Relaxed structures from a DFT study of interstitial Pd in CdTe (F-43m)

They can include metastable forms and reference structures, such as a clean host or a free molecule. Learned potentials proposed many of the starting structures, and made any amorphous part.

A periodic cell (Cd64PdTe64, charge +1, atomic moments summing to 0.7 μB), relaxed in r2SCAN+rVV10:
129
Lattice="-13.0339 0 13.0339 0 13.0339 13.0339 -13.0339 13.0339 0" pbc="T T T"
Cd -13.033 13.034 0.006
Cd -6.535 9.774 3.248
Cd -3.259 0.009 3.254
Cd -6.508 3.264 3.256
Cd -9.795 6.533 3.265
Cd -13.042 9.789 3.257
Cd -9.782 13.036 3.256
Te -4.891 4.896 4.885
Te -8.154 8.149 4.891
Te -11.409 11.405 4.883
Te -14.665 14.664 4.88
Cd -6.511 0.007 6.513
Cd -9.772 3.262 6.522
Cd -3.259 3.262 6.505
Cd -13.037 6.543 6.522
Cd -6.522 6.522 6.515
Cd -16.293 9.795 6.513
Cd -9.785 9.787 6.512
Cd -3.249 9.765 6.521
Cd -13.035 13.042 6.505
Cd -13.025 19.538 6.521
Te -8.152 4.897 8.146
Te -4.894 8.149 8.143
Te -14.657 11.412 8.138
Te -8.146 11.405 8.143
Te -17.924 14.673 8.138
Te -11.406 14.662 8.137
Te -14.674 17.922 8.141
Te -11.402 8.158 8.154
Cd -16.292 13.045 9.747
Cd -13.041 16.295 9.748
Cd -13.028 3.257 9.793
Cd -6.522 3.264 9.768
Cd -16.295 6.532 9.768
Cd -9.779 6.525 9.777
Cd -3.263 6.522 9.773
Cd -13.037 9.794 9.766
Cd -6.518 9.782 9.776
Cd -22.799 13.027 9.791
Cd -9.78 13.046 9.762
Cd -3.253 13.031 9.793
Cd -13.025 22.802 9.788
Te -11.398 4.888 11.408
Te -14.65 8.152 11.403
Te -8.148 8.15 11.401
Te -17.941 11.429 11.376
Te -11.399 11.399 11.41
Te -4.899 11.408 11.409
Te -21.18 14.67 11.404
Te -14.672 14.675 11.382
Te -8.155 14.666 11.408
Te -17.928 17.923 11.401
Te -11.437 17.953 11.374
Te -14.677 21.186 11.405
Cd -9.724 16.423 12.943
Cd -16.288 3.262 13.032
Cd -19.543 6.538 13.017
Cd -13.034 6.511 13.032
Cd -6.521 6.523 13.034
Cd -16.358 9.76 12.952
Cd -9.761 9.778 13.043
Cd -3.264 9.787 13.04
Cd -19.573 13.036 13.032
Cd -6.51 13.048 13.04
Cd -12.99 13.095 12.967
Cd -22.811 16.293 13.039
Cd -16.307 16.289 13.023
Cd -13.044 19.583 13.036
Cd -9.782 22.811 13.035
Te -14.702 17.953 14.642
Te -14.66 4.884 14.658
Te -11.381 8.121 14.654
Te -17.909 8.156 14.665
Te -14.629 11.307 14.657
Te -21.188 11.401 14.662
Te -8.141 11.413 14.66
Te -24.439 14.659 14.662
Te -17.936 14.659 14.656
Te -11.34 14.711 14.678
Te -4.885 14.671 14.66
Te -21.173 17.915 14.658
Te -8.14 17.942 14.675
Te -17.934 21.19 14.659
Te -11.413 21.185 14.667
Te -14.669 24.441 14.663
Pd -13.653 13.579 15.656
Cd -13.033 3.258 16.288
Cd -16.288 6.509 16.284
Cd -12.986 9.704 16.325
Cd -6.515 9.789 16.294
Cd -9.741 13.042 16.303
Cd -16.338 13.052 16.303
Cd -19.562 16.289 16.288
Cd -13.081 16.386 16.281
Cd -22.794 19.534 16.298
Cd -16.311 19.589 16.302
Te -14.664 8.126 17.928
Te -17.911 11.386 17.913
Te -11.397 11.407 17.906
Te -21.181 14.655 17.917
Te -8.137 14.677 17.927
Te -24.437 17.914 17.918
Te -17.931 17.924 17.901
Te -11.413 17.919 17.929
Te -21.179 21.182 17.909
Te -14.666 21.19 17.924
Te -17.92 24.446 17.916
Te -14.623 14.634 18.002
Cd -9.769 9.785 19.536
Cd -19.555 13.031 19.536
Cd -22.809 16.291 19.543
Cd -19.553 19.565 19.542
Cd -12.979 12.984 19.626
Cd -16.326 16.359 19.576
Te -14.669 11.386 21.197
Te -17.909 14.644 21.167
Te -11.386 14.665 21.201
Te -21.181 17.923 21.17
Te -14.645 17.925 21.191
Te -24.442 21.192 21.16
Te -17.919 21.184 21.17
Te -21.184 24.446 21.166
Cd -19.544 16.31 22.792
Cd -22.802 19.579 22.782
Cd -19.562 22.814 22.784
Te -14.66 14.657 24.443
Te -17.917 17.923 24.433
Te -21.181 21.186 24.431
Te -24.44 24.435 24.443

A periodic cell (Cd27PdTe27, charge +1, atomic moments summing to 0.8 μB), relaxed in r2SCAN+rVV10:
55
Lattice="9.7754 0 -9.7754 0 9.7754 -9.7754 9.7754 9.7754 0" pbc="T T T"
Te 14.414 14.883 -18.174
Te 11.44 11.369 -17.909
Te 17.935 17.872 -17.899
Cd 16.039 13.504 -16.54
Cd 6.547 9.749 -16.269
Cd 9.808 13.001 -16.274
Te 14.752 11.427 -14.754
Te 11.432 8.165 -14.651
Te 8.159 11.383 -14.655
Te 11.461 14.603 -14.656
Te 17.896 14.651 -14.686
Te 14.694 17.874 -14.651
Cd 6.545 6.526 -12.976
Cd 3.32 9.713 -12.979
Cd 9.791 9.79 -13.021
Cd 6.541 13.001 -13.008
Cd 13.112 13.046 -12.997
Cd 9.838 16.186 -12.969
Te 11.329 4.888 -11.49
Te 14.661 8.216 -11.483
Te 8.165 8.165 -11.376
Te 17.966 11.345 -11.362
Te 4.912 11.37 -11.37
Te 11.416 11.413 -11.392
Te 14.728 14.622 -11.36
Te 11.437 17.857 -11.38
Te 8.152 14.601 -11.348
Cd 9.791 6.519 -9.767
Cd 13.049 9.791 -9.764
Cd 13.053 16.242 -9.756
Cd 6.566 3.22 -9.726
Cd 0.054 9.713 -9.728
Cd 6.502 9.735 -9.715
Cd 9.809 13.044 -9.693
Te 8.203 4.848 -8.133
Te 4.922 8.05 -8.115
Te 11.333 8.222 -8.146
Te 14.694 11.36 -8.123
Te 11.45 14.621 -8.08
Te 8.059 11.425 -8.049
Cd 3.32 3.221 -6.476
Cd 6.554 6.439 -6.489
Cd 0.053 6.521 -6.491
Cd 12.93 6.628 -6.482
Cd 3.317 9.732 -6.542
Cd 9.736 9.783 -6.406
Pd 7.68 11.718 -5.343
Te 4.911 4.849 -4.84
Te 8.199 8.009 -4.838
Te 11.467 11.346 -4.847
Cd 3.271 6.516 -3.259
Cd 6.62 9.777 -3.309
Cd 9.742 12.951 -3.305
Cd 3.145 3.213 -0.12
Cd 6.55 6.628 -0.107

A periodic cell (Cd27PdTe27, charge +2, net moment 2 μB), relaxed in HSE06:
55
Lattice="9.7754 0 -9.7754 0 9.7754 -9.7754 9.7754 9.7754 0" pbc="T T T"
Cd 9.783 9.791 -19.427
Te 11.429 11.421 -17.922
Te 14.662 14.689 -17.923
Te 17.899 17.905 -17.942
Cd 9.784 6.544 -16.295
Cd 13.02 9.772 -16.295
Te 11.395 8.146 -14.681
Te 8.14 11.397 -14.681
Te 14.64 11.417 -14.701
Te 11.4 14.645 -14.705
Te 17.899 14.667 -14.699
Te 14.652 17.919 -14.697
Cd 13.014 6.546 -13.054
Cd 9.765 9.778 -13.06
Cd 12.993 13.014 -13.068
Cd 9.764 3.432 -13.009
Cd 6.528 6.555 -13.05
Cd 3.405 9.813 -13.033
Te 17.878 11.345 -11.472
Te 14.644 14.661 -11.476
Te 11.325 17.882 -11.503
Te 11.424 4.922 -11.382
Te 14.643 8.139 -11.416
Te 8.143 8.151 -11.429
Te 4.906 11.436 -11.38
Te 11.385 11.396 -11.439
Te 8.121 14.651 -11.418
Cd 13.043 3.294 -9.766
Cd 9.771 6.571 -9.791
Cd 6.543 9.785 -9.8
Cd 13.001 9.784 -9.826
Cd 9.764 13.021 -9.829
Cd 6.45 3.389 -9.705
Cd 3.348 6.497 -9.726
Te 8.178 4.899 -8.16
Te 4.896 8.176 -8.162
Te 11.408 8.161 -8.165
Te 8.13 11.432 -8.177
Te 14.656 11.378 -8.182
Te 11.367 14.673 -8.194
Cd 3.38 3.412 -6.626
Cd 6.513 6.525 -6.555
Cd 9.721 9.765 -6.609
Cd 6.528 0.026 -6.525
Cd 9.762 3.243 -6.527
Cd 13.003 6.528 -6.54
Cd 6.494 13.039 -6.546
Te 4.904 4.91 -4.872
Te 8.129 8.147 -4.934
Te 11.364 11.39 -4.936
Cd 9.685 6.426 -3.364
Cd 6.525 3.248 -3.282
Cd 6.417 9.722 -3.348
Pd 10.392 10.405 -2.678
Cd 6.497 6.519 -0.036

A periodic cell (Cd27PdTe27, charge +1, net moment 1 μB), relaxed in HSE06:
55
Lattice="9.7754 0 -9.7754 0 9.7754 -9.7754 9.7754 9.7754 0" pbc="T T T"
Te 14.67 14.602 -17.973
Te 11.411 11.365 -17.94
Te 17.925 17.849 -17.939
Te 11.395 8.115 -14.66
Te 8.157 11.401 -14.665
Te 14.638 11.383 -14.671
Te 17.947 14.592 -14.689
Te 11.333 14.679 -14.663
Te 14.65 17.939 -14.673
Pd 13.679 15.581 -13.715
Cd 6.623 6.51 -13.106
Cd 9.762 9.742 -13.044
Cd 16.255 9.766 -13.037
Cd 12.98 12.936 -13.018
Te 11.402 4.855 -11.422
Te 8.132 8.119 -11.401
Te 14.647 8.119 -11.412
Te 4.901 11.385 -11.426
Te 11.364 11.366 -11.387
Te 17.92 11.367 -11.431
Te 8.141 14.64 -11.425
Te 14.626 14.665 -11.366
Te 11.386 17.927 -11.403
Cd 6.599 3.225 -9.775
Cd 9.786 6.494 -9.807
Cd 6.507 9.775 -9.777
Cd 13.033 9.751 -9.783
Cd 19.525 9.765 -9.767
Cd 9.751 13.045 -9.767
Cd 3.212 6.563 -9.732
Te 8.134 4.903 -8.151
Te 11.376 8.129 -8.162
Te 8.142 11.381 -8.161
Te 14.652 11.403 -8.176
Te 11.403 14.636 -8.153
Te 4.884 8.144 -8.143
Cd 13.086 6.526 -6.654
Cd 6.623 0.06 -6.636
Cd 9.753 3.214 -6.614
Cd 3.262 3.263 -6.517
Cd 0.019 6.489 -6.509
Cd 6.495 6.526 -6.508
Cd 3.242 9.749 -6.507
Cd 9.763 9.779 -6.521
Cd 6.5 13.008 -6.526
Te 4.881 4.875 -4.899
Te 8.117 8.156 -4.904
Te 11.413 11.381 -4.916
Cd 6.502 3.267 -3.276
Cd 3.254 6.499 -3.263
Cd 9.802 12.994 -3.262
Cd 3.234 0.022 -3.243
Cd 9.712 6.578 -3.233
Cd 3.245 3.221 -0.041
Cd 6.504 6.495 -0.036

A periodic cell (Cd27PdTe27, charge +3, net moment 3 μB), relaxed in HSE06:
55
Lattice="9.7754 0 -9.7754 0 9.7754 -9.7754 9.7754 9.7754 0" pbc="T T T"
Te 14.678 14.601 -17.976
Te 11.425 11.372 -17.943
Te 17.922 17.855 -17.941
Te 11.4 8.108 -14.671
Te 14.671 11.353 -14.712
Te 17.951 14.603 -14.709
Te 8.148 11.397 -14.646
Te 11.371 14.715 -14.621
Te 14.613 17.925 -14.634
Pd 13.704 15.599 -13.725
Cd 6.682 6.494 -13.07
Cd 9.782 9.748 -13.057
Cd 13.033 12.871 -13.053
Te 17.916 11.377 -11.457
Te 11.404 4.858 -11.428
Te 8.143 8.141 -11.394
Te 14.653 8.113 -11.423
Te 4.895 11.381 -11.424
Te 11.377 11.375 -11.402
Te 8.13 14.626 -11.417
Te 14.606 14.698 -11.398
Te 11.361 17.935 -11.376
Cd 9.791 6.497 -9.805
Cd 6.49 9.79 -9.766
Cd 13.043 9.757 -9.805
Cd 19.501 9.793 -9.755
Cd 9.749 13.045 -9.771
Cd 6.62 3.163 -9.73
Cd 3.18 6.575 -9.715
Te 4.889 8.125 -8.15
Te 11.377 8.148 -8.168
Te 8.149 11.37 -8.169
Te 14.634 11.391 -8.163
Te 11.4 14.621 -8.156
Te 8.141 4.898 -8.147
Cd 13.054 6.505 -6.7
Cd 6.635 0.062 -6.64
Cd 9.736 3.169 -6.617
Cd 3.25 3.27 -6.508
Cd 6.487 6.526 -6.502
Cd 3.236 9.741 -6.521
Cd 9.75 9.79 -6.508
Cd 6.517 13.017 -6.541
Cd 9.801 16.275 -6.53
Te 4.878 4.867 -4.9
Te 8.126 8.133 -4.908
Te 11.406 11.38 -4.915
Cd 6.486 3.276 -3.264
Cd 3.253 6.51 -3.267
Cd 6.489 9.756 -3.268
Cd 9.799 13.018 -3.274
Cd 3.184 0.044 -3.201
Cd 9.688 6.589 -3.188
Cd 3.246 3.239 -0.043
Cd 6.506 6.505 -0.037

A periodic cell (Cd27PdTe27, charge +2, net moment 2 μB), relaxed in DD-RSH-CAM:
55
Lattice="9.7754 0 -9.7754 0 9.7754 -9.7754 9.7754 9.7754 0" pbc="T T T"
Cd 9.783 9.782 -19.422
Te 11.429 11.42 -17.921
Te 14.659 14.687 -17.927
Te 17.892 17.899 -17.939
Cd 9.786 6.543 -16.3
Cd 13.023 9.773 -16.295
Te 11.396 8.146 -14.681
Te 8.141 11.398 -14.68
Te 14.642 11.416 -14.698
Te 11.4 14.646 -14.703
Te 17.891 14.674 -14.707
Te 14.653 17.912 -14.702
Cd 13.015 6.542 -13.054
Cd 9.765 9.777 -13.06
Cd 12.996 13.017 -13.066
Cd 9.749 3.436 -13.025
Cd 6.524 6.553 -13.047
Cd 3.409 9.803 -13.035
Te 17.88 11.351 -11.455
Te 14.644 14.66 -11.468
Te 11.331 17.889 -11.495
Te 11.418 4.916 -11.387
Te 14.642 8.14 -11.418
Te 8.143 8.151 -11.427
Te 4.905 11.435 -11.381
Te 11.385 11.396 -11.44
Te 8.123 14.651 -11.419
Cd 13.041 3.295 -9.768
Cd 9.772 6.568 -9.79
Cd 6.542 9.787 -9.798
Cd 13.001 9.785 -9.826
Cd 9.767 13.024 -9.826
Cd 6.461 3.372 -9.715
Cd 3.338 6.507 -9.736
Te 8.175 4.898 -8.159
Te 4.898 8.174 -8.161
Te 11.406 8.162 -8.165
Te 8.132 11.432 -8.176
Te 14.655 11.377 -8.181
Te 11.373 14.672 -8.193
Cd 3.368 3.396 -6.614
Cd 6.518 6.53 -6.551
Cd 9.73 9.776 -6.602
Cd 6.527 0.027 -6.526
Cd 9.762 3.245 -6.527
Cd 13 6.525 -6.543
Cd 6.491 13.037 -6.548
Te 4.905 4.91 -4.876
Te 8.137 8.157 -4.927
Te 11.383 11.402 -4.937
Cd 9.694 6.434 -3.355
Cd 6.523 3.251 -3.282
Cd 6.425 9.733 -3.339
Pd 10.367 10.391 -2.708
Cd 6.495 6.517 -0.04

A periodic cell (Cd27PdTe27, charge +1, net moment 1 μB), relaxed in DD-RSH-CAM:
55
Lattice="9.7754 0 -9.7754 0 9.7754 -9.7754 9.7754 9.7754 0" pbc="T T T"
Te 14.67 14.602 -17.971
Te 11.412 11.365 -17.94
Te 17.925 17.849 -17.938
Te 11.395 8.115 -14.659
Te 8.156 11.401 -14.665
Te 14.636 11.388 -14.669
Te 17.945 14.592 -14.69
Te 11.335 14.677 -14.675
Te 14.655 17.937 -14.677
Pd 13.672 15.591 -13.708
Cd 6.635 6.515 -13.098
Cd 9.762 9.742 -13.044
Cd 16.255 9.765 -13.037
Cd 12.972 12.928 -13.01
Te 11.403 4.855 -11.422
Te 8.137 8.126 -11.394
Te 14.646 8.12 -11.412
Te 4.902 11.385 -11.427
Te 11.357 11.36 -11.38
Te 17.92 11.367 -11.431
Te 8.141 14.64 -11.426
Te 14.638 14.663 -11.368
Te 11.388 17.926 -11.405
Cd 6.601 3.221 -9.77
Cd 9.786 6.493 -9.807
Cd 6.507 9.776 -9.776
Cd 13.033 9.751 -9.782
Cd 19.524 9.763 -9.765
Cd 9.75 13.044 -9.767
Cd 3.213 6.561 -9.731
Te 8.133 4.905 -8.151
Te 11.369 8.137 -8.168
Te 8.143 11.381 -8.162
Te 14.653 11.404 -8.176
Te 11.404 14.635 -8.153
Te 4.885 8.144 -8.143
Cd 13.078 6.532 -6.667
Cd 6.621 0.059 -6.634
Cd 9.747 3.21 -6.616
Cd 3.263 3.262 -6.518
Cd 0.019 6.489 -6.51
Cd 6.495 6.525 -6.507
Cd 3.241 9.748 -6.507
Cd 9.761 9.78 -6.521
Cd 6.503 13.004 -6.529
Te 4.881 4.875 -4.899
Te 8.117 8.157 -4.905
Te 11.414 11.382 -4.917
Cd 6.503 3.267 -3.277
Cd 3.254 6.499 -3.263
Cd 9.803 12.993 -3.262
Cd 3.235 0.023 -3.243
Cd 9.711 6.576 -3.233
Cd 3.245 3.22 -0.041
Cd 6.505 6.495 -0.037

A periodic cell (Cd27PdTe27, charge +4), relaxed in DD-RSH-CAM:
55
Lattice="9.7754 0 -9.7754 0 9.7754 -9.7754 9.7754 9.7754 0" pbc="T T T"
Cd 9.802 9.798 -19.412
Te 11.446 11.424 -17.914
Te 14.672 14.693 -17.914
Te 17.897 17.907 -17.942
Cd 9.788 6.553 -16.299
Cd 16.277 13.056 -16.313
Te 11.397 8.145 -14.681
Te 8.132 11.391 -14.686
Te 14.647 11.413 -14.701
Te 11.398 14.636 -14.707
Te 17.917 14.663 -14.701
Te 14.654 17.92 -14.699
Cd 13.016 6.552 -13.058
Cd 9.765 9.788 -13.069
Cd 12.99 13.017 -13.07
Cd 9.782 3.413 -13.009
Cd 6.537 6.555 -13.048
Cd 3.411 9.804 -13.016
Te 17.896 11.334 -11.472
Te 14.643 14.658 -11.483
Te 11.305 17.897 -11.528
Te 11.426 4.921 -11.381
Te 14.641 8.137 -11.413
Te 8.146 8.151 -11.43
Te 4.902 11.435 -11.37
Te 11.383 11.39 -11.441
Te 8.11 14.638 -11.417
Cd 13.05 3.312 -9.766
Cd 9.771 6.575 -9.794
Cd 6.547 9.787 -9.803
Cd 13.002 9.797 -9.823
Cd 9.764 13.029 -9.832
Cd 6.443 3.382 -9.692
Cd 3.338 6.498 -9.724
Te 8.176 4.895 -8.164
Te 4.895 8.166 -8.169
Te 11.409 8.158 -8.164
Te 8.129 11.428 -8.174
Te 14.646 11.383 -8.179
Te 11.363 14.668 -8.195
Cd 3.364 3.396 -6.609
Cd 6.505 6.519 -6.56
Cd 9.712 9.764 -6.609
Cd 6.52 0.031 -6.535
Cd 9.755 3.243 -6.533
Cd 13.003 6.541 -6.533
Cd 3.255 9.768 -6.519
Te 4.894 4.904 -4.873
Te 8.118 8.14 -4.931
Te 11.373 11.374 -4.938
Cd 9.675 6.425 -3.366
Cd 6.519 3.248 -3.295
Cd 6.417 9.733 -3.34
Pd 10.387 10.409 -2.689
Cd 6.5 6.534 -0.037

A periodic cell (Cd27PdTe27, charge +3, net moment 3 μB), relaxed in DD-RSH-CAM:
55
Lattice="9.7754 0 -9.7754 0 9.7754 -9.7754 9.7754 9.7754 0" pbc="T T T"
Te 14.678 14.601 -17.974
Te 11.424 11.374 -17.942
Te 17.92 17.855 -17.939
Te 11.399 8.108 -14.671
Te 14.672 11.354 -14.714
Te 17.95 14.603 -14.709
Te 8.148 11.399 -14.646
Te 11.375 14.713 -14.621
Te 14.618 17.923 -14.637
Pd 13.704 15.602 -13.724
Cd 6.69 6.498 -13.065
Cd 9.78 9.749 -13.058
Cd 13.032 12.865 -13.053
Te 17.915 11.379 -11.456
Te 11.403 4.859 -11.428
Te 8.148 8.146 -11.389
Te 14.653 8.113 -11.423
Te 4.897 11.381 -11.424
Te 11.373 11.374 -11.398
Te 8.13 14.625 -11.418
Te 14.606 14.696 -11.402
Te 11.361 17.934 -11.377
Cd 9.79 6.497 -9.805
Cd 6.49 9.79 -9.765
Cd 13.044 9.758 -9.804
Cd 19.5 9.793 -9.755
Cd 9.747 13.044 -9.77
Cd 6.615 3.168 -9.734
Cd 3.181 6.575 -9.714
Te 11.371 8.152 -8.172
Te 8.149 11.369 -8.17
Te 14.634 11.392 -8.162
Te 11.401 14.619 -8.156
Te 8.141 4.897 -8.146
Te 4.891 8.124 -8.15
Cd 13.05 6.508 -6.708
Cd 6.631 0.06 -6.636
Cd 9.739 3.173 -6.613
Cd 3.251 3.27 -6.508
Cd 6.488 6.526 -6.503
Cd 3.236 9.74 -6.523
Cd 9.749 9.79 -6.508
Cd 6.519 13.014 -6.543
Cd 9.801 16.275 -6.531
Te 4.878 4.868 -4.9
Te 8.126 8.133 -4.909
Te 11.406 11.38 -4.917
Cd 6.486 3.275 -3.265
Cd 3.253 6.51 -3.267
Cd 6.489 9.755 -3.268
Cd 9.799 13.017 -3.274
Cd 3.185 0.044 -3.201
Cd 9.687 6.588 -3.189
Cd 3.246 3.238 -0.043
Cd 6.507 6.503 -0.037

A periodic cell (Cd27PdTe27, charge +2), relaxed in DD-RSH-CAM with forces of up to 0.11 eV/Å left:
55
Lattice="9.7754 0 -9.7754 0 9.7754 -9.7754 9.7754 9.7754 0" pbc="T T T"
Te 11.415 11.412 -17.933
Te 14.667 14.687 -17.925
Te 17.912 17.892 -17.939
Cd 16.276 13.045 -16.317
Te 11.396 8.14 -14.688
Te 8.136 11.392 -14.687
Te 14.642 11.406 -14.707
Te 11.403 14.649 -14.703
Te 17.91 14.652 -14.685
Te 14.661 17.908 -14.691
Cd 13.024 6.545 -13.066
Cd 9.765 9.773 -13.065
Cd 13.002 13.013 -13.073
Cd 9.795 3.414 -12.996
Cd 6.532 6.54 -13.046
Te 17.869 11.371 -11.472
Te 14.63 14.664 -11.469
Te 11.369 17.867 -11.467
Te 11.436 4.927 -11.374
Te 8.14 8.15 -11.426
Te 14.643 8.141 -11.418
Te 4.892 11.425 -11.405
Te 11.382 11.395 -11.444
Te 8.125 14.653 -11.417
Cd 13.05 3.282 -9.766
Cd 3.31 6.523 -9.75
Cd 9.763 6.569 -9.783
Cd 6.527 9.792 -9.803
Cd 13.005 9.794 -9.825
Cd 9.761 13.019 -9.822
Cd 9.733 0.047 -9.699
Cd 6.469 3.396 -9.746
Te 8.169 4.894 -8.152
Te 4.895 8.162 -8.165
Te 11.408 8.164 -8.165
Te 8.126 11.421 -8.176
Te 14.657 11.393 -8.182
Te 11.372 14.667 -8.2
Cd 3.328 3.401 -6.596
Cd 9.728 9.77 -6.589
Cd 6.523 0.019 -6.539
Cd 9.765 3.243 -6.526
Cd 0.006 6.522 -6.517
Cd 6.514 6.539 -6.545
Cd 13.01 6.532 -6.54
Cd 3.245 9.772 -6.533
Te 4.905 4.898 -4.882
Te 8.141 8.143 -4.915
Te 11.358 11.409 -4.94
Cd 3.35 0.063 -3.317
Cd 6.527 3.25 -3.28
Cd 9.72 6.448 -3.33
Cd 6.436 9.739 -3.333
Pd 10.415 10.386 -2.631
Cd 6.5 6.526 -0.034

A periodic cell (Cd27PdTe27, charge +2, atomic moments summing to 1.4 μB), relaxed in HSE06:
55
Lattice="9.7754 0 -9.7754 0 9.7754 -9.7754 9.7754 9.7754 0" pbc="T T T"
Cd 9.784 9.792 -19.427
Te 11.429 11.423 -17.92
Te 14.661 14.69 -17.924
Te 17.901 17.906 -17.942
Cd 9.784 6.544 -16.296
Cd 13.021 9.773 -16.297
Te 11.395 8.147 -14.681
Te 8.14 11.395 -14.681
Te 14.64 11.418 -14.701
Te 11.401 14.644 -14.704
Te 17.902 14.667 -14.699
Te 14.652 17.918 -14.697
Cd 13.014 6.546 -13.054
Cd 6.526 6.551 -13.052
Cd 9.763 9.776 -13.059
Cd 12.991 13.012 -13.065
Cd 9.765 3.433 -13.006
Cd 3.407 9.813 -13.034
Te 17.879 11.343 -11.474
Te 14.642 14.66 -11.477
Te 11.327 17.882 -11.503
Te 11.425 4.924 -11.38
Te 8.139 8.148 -11.429
Te 14.643 8.139 -11.416
Te 4.904 11.436 -11.379
Te 11.383 11.393 -11.438
Te 8.119 14.651 -11.421
Cd 13.042 3.294 -9.766
Cd 9.771 6.572 -9.789
Cd 6.543 9.785 -9.8
Cd 13.004 9.786 -9.824
Cd 9.765 13.025 -9.829
Cd 6.447 3.388 -9.706
Cd 3.35 6.494 -9.726
Te 8.177 4.899 -8.161
Te 4.897 8.175 -8.163
Te 11.408 8.163 -8.164
Te 8.13 11.433 -8.177
Te 14.658 11.377 -8.18
Te 11.367 14.674 -8.194
Cd 3.382 3.415 -6.629
Cd 6.513 6.525 -6.555
Cd 9.724 9.769 -6.606
Cd 6.527 0.024 -6.526
Cd 9.759 3.245 -6.527
Cd 13.003 6.529 -6.539
Cd 6.495 13.041 -6.546
Te 4.904 4.911 -4.871
Te 8.131 8.147 -4.934
Te 11.365 11.392 -4.934
Cd 9.688 6.425 -3.362
Cd 6.522 3.246 -3.283
Cd 6.418 9.722 -3.349
Pd 10.382 10.393 -2.691
Cd 6.499 6.52 -0.035

A periodic cell (Cd27PdTe27, charge +1, atomic moments summing to 0.8 μB), relaxed in HSE06:
55
Lattice="9.7754 0 -9.7754 0 9.7754 -9.7754 9.7754 9.7754 0" pbc="T T T"
Te 14.669 14.601 -17.973
Te 11.411 11.365 -17.94
Te 17.924 17.849 -17.938
Te 11.394 8.115 -14.659
Te 8.157 11.401 -14.665
Te 14.638 11.383 -14.671
Te 17.947 14.591 -14.691
Te 11.333 14.678 -14.662
Te 14.65 17.937 -14.673
Pd 13.674 15.585 -13.71
Cd 6.626 6.509 -13.105
Cd 9.762 9.742 -13.044
Cd 16.255 9.766 -13.037
Cd 12.979 12.933 -13.017
Te 11.402 4.854 -11.421
Te 8.133 8.121 -11.4
Te 14.647 8.119 -11.412
Te 4.9 11.383 -11.426
Te 11.362 11.365 -11.387
Te 17.92 11.367 -11.43
Te 8.142 14.642 -11.427
Te 14.625 14.665 -11.366
Te 11.388 17.926 -11.404
Cd 6.599 3.225 -9.775
Cd 9.786 6.495 -9.808
Cd 6.508 9.776 -9.777
Cd 13.034 9.75 -9.783
Cd 19.526 9.763 -9.767
Cd 9.75 13.046 -9.768
Cd 3.213 6.563 -9.732
Te 8.135 4.903 -8.152
Te 11.375 8.131 -8.163
Te 8.142 11.381 -8.162
Te 14.652 11.403 -8.177
Te 11.403 14.636 -8.155
Te 4.885 8.145 -8.144
Cd 13.084 6.526 -6.658
Cd 6.623 0.06 -6.636
Cd 9.753 3.214 -6.614
Cd 3.262 3.264 -6.516
Cd 0.019 6.49 -6.509
Cd 6.496 6.527 -6.508
Cd 3.242 9.748 -6.507
Cd 9.763 9.78 -6.521
Cd 6.5 13.008 -6.527
Te 4.882 4.876 -4.898
Te 8.118 8.157 -4.904
Te 11.413 11.381 -4.915
Cd 6.502 3.266 -3.275
Cd 3.253 6.499 -3.262
Cd 9.802 12.994 -3.262
Cd 3.234 0.022 -3.243
Cd 9.713 6.579 -3.233
Cd 3.245 3.221 -0.04
Cd 6.505 6.494 -0.036

A periodic cell (Cd27PdTe27), relaxed in HSE06:
55
Lattice="9.7754 0 -9.7754 0 9.7754 -9.7754 9.7754 9.7754 0" pbc="T T T"
Te 11.422 11.382 -17.934
Te 14.672 14.646 -17.946
Te 17.941 17.89 -17.942
Cd 16.276 13.05 -16.27
Te 11.404 8.137 -14.662
Te 8.144 11.394 -14.661
Te 14.669 11.374 -14.661
Te 11.328 14.643 -14.679
Te 17.935 14.652 -14.667
Te 14.67 17.998 -14.681
Pd 13.74 15.579 -13.735
Cd 6.553 6.531 -13.038
Cd 13.034 6.519 -13.032
Cd 9.779 9.78 -13.035
Cd 13.04 12.996 -13.024
Te 11.404 4.879 -11.403
Te 8.146 8.145 -11.404
Te 14.663 8.135 -11.406
Te 4.898 11.399 -11.408
Te 11.401 11.396 -11.4
Te 17.936 11.382 -11.422
Te 8.152 14.653 -11.412
Te 11.408 17.918 -11.406
Te 14.675 14.658 -11.318
Cd 6.566 3.217 -9.761
Cd 3.249 6.542 -9.752
Cd 9.775 6.523 -9.777
Cd 0.011 9.773 -9.785
Cd 6.523 9.787 -9.77
Cd 13.035 9.774 -9.777
Cd 9.771 13.042 -9.77
Te 8.143 4.885 -8.148
Te 4.897 8.143 -8.14
Te 11.403 8.138 -8.147
Te 8.142 11.406 -8.139
Te 14.659 11.393 -8.149
Te 11.408 14.651 -8.146
Cd 6.576 0.018 -6.574
Cd 9.756 3.216 -6.567
Cd 13.044 6.514 -6.56
Cd 3.264 3.265 -6.513
Cd 0.014 6.51 -6.513
Cd 6.519 6.523 -6.509
Cd 3.266 9.769 -6.513
Cd 9.775 9.781 -6.518
Te 4.889 4.883 -4.888
Te 8.152 8.136 -4.891
Te 11.404 11.399 -4.895
Cd 0.012 3.265 -3.265
Cd 6.52 3.269 -3.26
Cd 6.524 9.762 -3.261
Cd 3.251 0.023 -3.248
Cd 9.778 6.531 -3.25
Cd 3.266 3.258 -0.013
Cd 6.522 6.511 -0.016
